First-principles data

PBEsol run on CoGaNa₂O₄ (No. 12) finished: elastic Debye temperature = 638.3 K
rSCAN run on C₂Na₂Pd (No. 164) finished: calculated smallest direct gap = 1.065 eV [expt.: smallest direct gap 2.09 eV (powder, diffuse reflectance)]
LDA run on Hf₂O₈SiTi (No. 119) finished: mean electron mass = 1.62 electron masses
PBE0 run on ordered Sn₀.₃₇₅Si₀.₁₂₅Ge₀.₅ (No. 8), -1% equibiaxial strain in (001) (remark: doubtful: the k-mesh, or the interpolation on it, may be too coarse) finished: calculated band gap = 0.51 eV